Simulation summary

compound	symmetry	case	theory	remark	result	experiment
BiTeO₃I	P2₁/c	neutral O vacancy defect (site 1 of 3), 24-atom cell	LDA	-	computed widest band gap in the vicinity of the Fermi level 1.656 eV; computed electronic gap between occupied and empty levels 1.656 eV	-
BaWO4	C2/c	Sb substituting for W, 1 in 4	sX-LDA	-	computed widest band gap in the vicinity of the Fermi level 3.870 eV; computed electronic gap between occupied and empty levels 0.000 eV; cell spin magnetic moment 1 Bohr magnetons; largest atomic spin magnetic moment 0.452 Bohr magnetons	-
InGa₅P₄As₂	Cm	Cd on the Ga site (site 4 of 5), 1 in 15	MS0	-	computed widest band gap in the vicinity of the Fermi level 1.201 eV; computed electronic gap between occupied and empty levels 0.000 eV	-
V₂O₃F₃	P1	-	HSE03	doubtful: the cell isn't fully relaxed	computed widest band gap in the vicinity of the Fermi level 2.865 eV; computed electronic gap between occupied and empty levels 2.865 eV; largest atomic spin magnetic moment 0.776 Bohr magnetons	-
CaAl₂S₄	I422	-	HSE06	-	computed widest band gap in the vicinity of the Fermi level 4.661 eV; computed electronic gap between occupied and empty levels 4.661 eV	CaAl2S4 (Fddd): band gap 4.63 eV (single crystal, 300 K, optical energy gap)
W2Se3Te	-	S substituting for Se (site 1 of 3) in a sheet, 16.7% S	HSE03	-	computed widest band gap in the vicinity of the Fermi level 0.233 eV; computed electronic gap between occupied and empty levels 0.233 eV	-
chalcopyrite AgGaSe2	I-42d	Ge substituting for Se, 6.25% Ge	PBEsol	-	computed widest band gap in the vicinity of the Fermi level 0.228 eV; computed electronic gap between occupied and empty levels 0.228 eV	undoped AgGaSe2 (I-42d): band gap 1.81 eV (298 K, direct)
Sc₆MoO₁₂	R3̄	Mn on the Sc site, 1 in 18	PBEsol	doubtful	computed widest band gap in the vicinity of the Fermi level 0.887 eV	-
B₅N₄P	I4̄	-	HSE06	-	computed widest band gap in the vicinity of the Fermi level 4.277 eV; computed electronic gap between occupied and empty levels 4.277 eV	-
alpha-PbO2-type GeO₂	Pbcn	-	DD-RSH-CAM	-	computed widest band gap in the vicinity of the Fermi level 5.635 eV; computed electronic gap between occupied and empty levels 5.635 eV	GeO2 (rutile, P42/mnm): band gap 4.68 eV
MgHgZnS₃	P3m1	Bi on the Hg site (site 2 of 2), 1 in 8	mBEEF	doubtful: the moment doesn't fit the electron count, so bands are partly filled on this k-mesh	computed widest band gap in the vicinity of the Fermi level 1.306 eV; computed electronic gap between occupied and empty levels 0.000 eV	-
Cd₂Zn₂S₃Se	R3m	neutral S vacancy defect (next to 4 Cd), 32-atom cell	HISS	-	computed widest band gap in the vicinity of the Fermi level 2.293 eV; computed electronic gap between occupied and empty levels 2.293 eV	-
2H-ZnSe	-	Ta on the Zn site, 12.5% Ta	PBEsol+SOC	-	computed widest band gap in the vicinity of the Fermi level 1.140 eV; computed electronic gap between occupied and empty levels 0.000 eV	undoped ZnSe (wurtzite, P63mc): band gap 2.8 eV (300 K, direct)
LiAgSO₄	I4̄	-	HSE06	-	computed widest band gap in the vicinity of the Fermi level 4.690 eV; computed electronic gap between occupied and empty levels 4.690 eV	-
LiCaUF₈	I4̄	Mo on the U site, 1 in 4	r2SCAN	-	computed widest band gap in the vicinity of the Fermi level 2.384 eV; computed electronic gap between occupied and empty levels 0.816 eV	-
delafossite CuGaO₂	-	-	PBE0	-	computed widest band gap in the vicinity of the Fermi level 3.183 eV; computed electronic gap between occupied and empty levels 3.183 eV	band gap 2.55 eV (powder, optical absorption)